Computed values

optB88-vdW gives a neutral C vacancy (next to 6 Ta) in Zr2Ta2MoC5 [C2/m] (30-atom cell) a DOS within ~0.4 eV of EF of 0.302 states/eV per atom.
r2SCAN+D3(BJ)-ATM predicts that substitutional Ru on the Ge site in orthorhombic perovskite zinc metagermanate (1 in 8) has a net magnetic moment of the simulation cell (spin only) of 2 μB and a largest local magnetic moment (spin contribution) of 1.247 μB.
DFT-HSE06 gives orthorhombic CrPdAs [#62] a magnetic moment of 1.1 μ_B/atom.
DFT-r2SCAN gives a neutral O vacancy (site 1 of 5) in Ba2VPO7 [Cm] (33-atom cell, from the pure elements) a ΔEf of 5.2 eV.
r2SCAN+D3(BJ) gives the neutral Hf vacancy in orthorhombic LaHfNO₂ [#24] (30-atom cell) a net magnetic moment of the simulation cell (spin only) of 4 μB and a largest local magnetic moment (spin contribution) of 1.010 μB.
DFT-HSE06 gives the (110) facet of orthorhombic Ba₂IrPdIn₄ [#38] (9.8 Å film) a vacuum work function of 3.2 eV.
PET-OMat-S (machine-learned potential) predicts that AgNi3PdSn [R3m] has a formation enthalpy of 0.0 eV atom⁻¹.
SevenNet-0+D3(BJ) (machine-learned potential) predicts that a neutral In vacancy (site 3 of 6) in In3PAs2 [P3m1] (48-atom cell, from the pure elements) has a ΔEf of 1.7 eV.
AM05 predicts that substitutional Cd on the Ge site in tetragonal germanium disulfide (GeS₂) [#122] (1 in 10) (remark: doubtful: it includes the strain energy of another functional's geometry) has a substitution energy of 2.1 eV.
DFT-r2SCAN predicts that the (110) facet of orthorhombic AgInHfS₃ [#63] (10.5 Å film) has an EA of 4.3 eV.
DFT-r2SCAN predicts that Cu3Au-type TaIr₃ has a lattice constant a of 3.905 Å. Measurements on TaIr3 (Pm-3m) find a = 3.889 Å (diffraction).
DFT (LDA) predicts that the (110) facet of tetragonal Ta₂NbRu₂Cu [#99] (6.4 Å film) has a DOS within ~0.2 eV of EF of 0.664 states/eV per atom.
DFT-r2SCAN gives a neutral Au vacancy in BaAu3Ga2 [P6/mmm] (36-atom cell) an average nearest-neighbor outward relaxation at the defect site of -0.017 Å and a largest atomic shift in the host crystal of 0.208 Å.
DFT (LDA) gives the (110) facet of tetragonal LaSc₂Al₃ [#123] (9.8 Å film) a vacuum work function of 3.3 eV.
DFT-HSE06 gives monoclinic ordered Cd₀.₅Zn₀.₅Se₀.₇₅Te₀.₂₅ [#5] a calculated widest gap in the density of states around EF of 1.751 eV and a calculated electronic gap between occupied and empty levels of 1.751 eV.
WC predicts that the (010) facet of monoclinic calcium peroxide (CaO₂) [#15] (3.5 Å film) has an ionization potential of 5.1 eV.
MACE-MPA-0 (machine-learned potential) predicts that the (11-20) facet of rhombohedral AuSn₂Bi [#160] (6.4 Å film) has a surface energy σ of 0.3 J m-2.
r2SCAN+SOC predicts that Cd substituting for Mg in Mg3La4 [Cmmm] (1 in 12) has a DOS within ~0.4 eV of EF of 1.292 states/eV per atom.
DFT-HSE06 gives the neutral Ga vacancy (site 4 of 4) in monoclinic In₂Ga₄P₅Sb [#8] (36-atom cell) (remark: doubtful: differences from other cells or methods may come from unequal k-meshes, smearings or other settings) a calculated widest gap in the density of states around EF of 1.000 eV, a net magnetic moment of the simulation cell (spin only) of 1 μB and a largest local magnetic moment (spin contribution) of 0.144 μB.
HISS gives a (100)-oriented slab of CaInN (about 11 Å thick (on the ordered crystal's own axes), with Ag for the outermost In) a vacuum work function of 3.6 eV.
r2SCAN+rVV10 gives substitutional Fe on the Si site in beta-yttrium disilicate (1 in 6) a net magnetic moment of the simulation cell (spin only) of 4 μB and a largest local magnetic moment (spin contribution) of 3.047 μB.
PBEsol+DMFT predicts that Zr substituting for Ti (site 1 of 2) in HfTi2Cr2N5 [R3m] (1 in 8) has a largest persistent d-electron local moment in the paramagnet of 2.397 μB and a largest equal-time local magnetic moment of any d shell of 2.751 μB.
r2SCAN+D3(BJ)-ATM+SOC gives the neutral Y vacancy in hexagonal Y₂Ir₃Ga [#194] (36-atom cell) a DOS within ~0.4 eV of EF of 0.697 states/eV per atom.
DFT-HSE06 predicts that monoclinic ordered Cs₁.₅Na₀.₅AuAs [#6] has a volume per atom of 36 A^3/atom.
DFT-PBEsol gives the (001) facet of monoclinic CrPd₃Au [#15] (4.5 Å film) (remark: not the ground state) a magnetic moment of 0.7 μ_B/atom.
GAM gives the neutral O vacancy in rhombohedral gold oxychloride (AuOCl) [#148] (36-atom cell, from the pure elements) (remark: doubtful: it includes the strain energy of another functional's geometry) a ΔEf of 0.8 eV.
DFT-r2SCAN gives the (100) facet of tetragonal UAsTe [#129] (8.1 Å film) a DOS within ~0.2 eV of EF of 0.619 states/eV per atom, a spin polarisation of the electronic states near the Fermi level of 54.26 % and a largest local magnetic moment (spin contribution) of 2.394 μB.
AM05 predicts that substitutional Bi on the As site in trigonal CaMn₂As₂ [#164] (1 in 12) has a net magnetic moment of the simulation cell (spin only) of 0.037 μB and a largest local magnetic moment (spin contribution) of 3.812 μB.
HISS predicts that the (100) surface of Be2Zn3SSe4 [I-4m2] (5.7 Å film) has an EA of 3.6 eV.
DFT-PBEsol predicts that monoclinic ZnTaVO₆ [#8] has a volume per atom of 12 A^3/atom.
DFT (LDA) predicts that a neutral native Na interstitial in monoclinic ordered Rb₀.₂Na₀.₈I [#12] (30-atom cell, from the pure elements) (remark: doubtful: it includes the strain energy of another functional's geometry) has a ΔEf of 1.2 eV.
vdW-DF2 predicts that orthorhombic ZrMoGe [#62] (remark: doubtful: it includes the strain energy of another functional's geometry) has a formation enthalpy of -0.3 eV atom⁻¹.